Calculations on Zn<sub>3</sub>InGaO<sub>6</sub> [R3m] with MACE-MPA-0 (machine-learned potential) yield a mean atomic volume of 12.3 Å³/atom.
With GW (G0W0@PBE), we obtain for tricesium bismuthide [Fm-3m] (P = 2 GPa) a theoretical band gap of 1.60 eV. Experimentally, Cs3Bi (phase not stated) at ambient pressure has a band gap of 0.55 eV.
With DFT-PBEsol, we obtain for Ga5P3As2 [R3m] a D<sub>calc</sub> of 4.658 g/cc, an avg. NN distance r<sub>NN</sub> of 2.372 Å, an a-axis length of 3.906 Å, a c of 47.86 Å and an avg. NN distance at the Ga site (4 neighbors) of 2.393 Å.
Calculations on TiNbSi4 [F222] with DFT-PBEsol yield a mean atomic volume of 14.1 Å³/atom.
With MEAM (force field), we obtain for NiCu [Fdd2] an E − E(P-6m2 ordering) of 1.667 meV atom⁻¹.
Calculations on Co2Ag2In3Al3 [Pm] (-4.5% biaxial strain in the (001) plane, other dimensions held) with DFT-PBEsol yield an average in-plane stress (tensile positive) of -14.23 GPa.
Calculations on a free-standing 2D crystal of HSnPO<sub>3</sub> (uniaxial strain of +1.5% in the sheet plane, transverse to the shortest primitive vector) with HSE06@PBE yield an electron affinity (EA) of 1.63 eV.
With DFT-PBE, we obtain for NaNdS<sub>2</sub> [R-3m] ((0001) biaxial strain, ε = -1%) a net magnetic moment μ of 0.75 Bohr magnetons per atom.
Calculations on BaAl<sub>2</sub>TiO<sub>6</sub> [P4/mmm] with DFT-PBE yield a mean atomic volume of 10.7 Å³/atom.
With MACE-MPA-0 (machine-learned potential), we obtain for LiBiHf<sub>2</sub>O<sub>6</sub> [R3] a mean atomic volume of 13.4 Å³/atom.
Calculations on RuSi<sub>2</sub> [Fm-3m] with DFT-PBE yield a lowest Γ-point phonon frequency excluding acoustic modes (imaginary reported as negative) of 247.7 cm⁻¹.
With DFT-PBEsol, we obtain for hcp technetium (ε_[1-100] = +2.4%, uniaxial) an a-axis length of 2.766 Å, a c of 4.332 Å, a D<sub>calc</sub> of 11.52 g/cc, an avg. NN distance r<sub>NN</sub> of 2.677 Å, a shortest Tc–neighbor distance in the first coordination shell of 2.677 Å and a longest Tc–X distance (X = first-shell neighbor) of 2.766 Å. In experiments on unstrained Tc (hcp, P63/mmc), a = 2.74, c = 4.398 Å (298 K). In experiments on unstrained Tc (hexagonal, P63/mmc), the density is 11.49 g/cm³.
Calculations on HfTiBr5Cl3 [P1] (-3% biaxial strain in the (001) plane) with PBE+D3(BJ) (remark: doubtful) yield a conduction-band effective mass of 3.97 mₑ.
Calculations on lead zirconate titanate 50/50 [I4mm] (ε_[001] = +1.6%, uniaxial) with PET-MAD-S 1.6+D3(BJ) (machine-learned potential) yield a mean atomic volume of 13.5 Å³/atom.
With B3LYP, we obtain for wurtzite CdS [P63mc] a theoretical lowest direct band-gap energy E<sub>dir</sub> of 2.345 eV. Measurements on CdS (P63mc) find a band gap of 2.4 eV (295 K).
Calculations on L10 NiFe [P4/mmm] (+5.4% [110]/[001] shear strain) with EAM (force field) yield a lowest Γ-point phonon frequency excluding acoustic modes (imaginary reported as negative) of 289.2 cm⁻¹.
With DFT (LDA), we obtain for InSbSe<sub>3</sub> [R3m] (remark: doubtful: the gap is so narrow that the bands may be inverted) a m<sub>h</sub>* (harmonic average over directions) of 0.302 mₑ.
With DFT-PBEsol, we obtain for NiPt [R-3m] (at the lattice parameters of NiCu) an avg. NN distance r<sub>NN</sub> of 2.476 Å and an avg. NN distance at the Pt site (12 neighbors) of 2.483 Å.
Calculations on InGaS<sub>3</sub> [P6<sub>3</sub>/mmc] with DFT-PBE yield a Voigt–Reuss–Hill shear modulus of 26.09 GPa, a Hill-averaged Young's modulus of 69.72 GPa, a c<sub>11</sub> of 101.7 GPa, a c<sub>12</sub> of 71.50 GPa, a c<sub>13</sub> of 41.20 GPa and a c<sub>33</sub> of 126.6 GPa.
With MACE-MPA-0 (machine-learned potential), we obtain for a sheet of NbSe2 an average in-plane Young's modulus Y<sub>2D</sub> of 68.92 N/m.
Calculations on monoclinic hafnium(IV) oxide [P2<sub>1</sub>/c] with DFT-PBE yield a polycrystalline transverse sound velocity of 3.105 km/s and a Debye temperature from elastic constants of 452.9 K. Measurements on it find a Debye temperature of 484 K (polycrystal, from elastic constants, from sonic-resonance elastic moduli).
Calculations on Au<sub>2</sub>Ge<sub>2</sub>S<sub>5</sub> [P-3m1] with DFT-PBE yield a D<sub>calc</sub> of 6.879 g/cc, an avg. NN distance r<sub>NN</sub> of 2.596 Å, an a-axis length of 3.778 Å, a c of 13.66 Å and an avg. NN distance at the S site (6 neighbors) of 2.676 Å.
Calculations on KYS<sub>2</sub> [R-3m] with PBE0@PBE yield a theoretical band gap of 4.15 eV. Measurements on KYS2 (R-3m) find an optical gap of 4.01 eV (at room temperature, from photoluminescence excitation spectra, on an Eu-doped single crystal).
Calculations on InAl<sub>3</sub>O<sub>6</sub> [R-3] with DFT-PBEsol (remark: doubtful) yield a m<sub>h</sub>* (harmonic average over directions) of 1.984 mₑ.
Calculations on NaAlGe [F-43m] with HSE06+D3(BJ) yield a theoretical lowest direct band-gap energy E<sub>dir</sub> of 0.837 eV.
With DFT (LDA), we obtain for CuAu-ordered GaAlAs2 [P-4m2] (-1% biaxial strain in the (001) plane) a m<sub>h</sub>* (harmonic average over directions) of 0.159 mₑ, an elastic strain energy of 1.654 meV atom⁻¹ and an average in-plane stress (tensile positive) of -1.210 GPa.
Calculations on CdHgZnTe<sub>3</sub> [P3m1] (ε_[11-20] = +1.6%, uniaxial) with DFT-PBE yield a mean transverse strain ε<sub>trans</sub> of -0.514 %.
With DFT-PBEsol, we obtain for kalsilite (KAlSiO<sub>4</sub>) [P6<sub>3</sub>] ((11-20) biaxial strain, ε = -2%) a c of 8.631 Å, a D<sub>calc</sub> of 2.663 g/cc, an avg. NN distance r<sub>NN</sub> of 1.817 Å, a shortest K–neighbor distance in the first coordination shell of 2.885 Å, a longest K–X distance (X = first-shell neighbor) of 2.979 Å and a strain perpendicular to the (11-20) plane of 1.205 %. In the lab, unstrained KAlSiO4 (kalsilite, P63) shows a = 5.16, c = 8.69 Å. In the lab, unstrained KAlSiO4 (kalsilite, hexagonal, P63) shows a density of 2.61 g/cm³ (specific gravity of mineral).
Calculations on orthorhombic lutetium chromite (P = 9 GPa) with DFT-PBEsol (remark: not the ground state) yield a mean atomic volume of 10.1 Å³/atom.
Calculations on PdIr<sub>2</sub>Si<sub>3</sub> [P4mm] with DFT (LDA) yield a density of electronic states g(E) within roughly 0.4 eV on either side of the Fermi level of 0.470 states/eV per atom.
Calculations on In<sub>3</sub>ScAl<sub>2</sub>N<sub>6</sub> [P31m] with DFT-PBE (remark: without LO-TO splitting) yield a highest Γ-point phonon frequency of 664 cm⁻¹.
Calculations on GaAlN2 [Pmn21] (+2.4% uniaxial strain along [100]) with WC yield a m<sub>h</sub>* (harmonic average over directions) of 0.561 mₑ.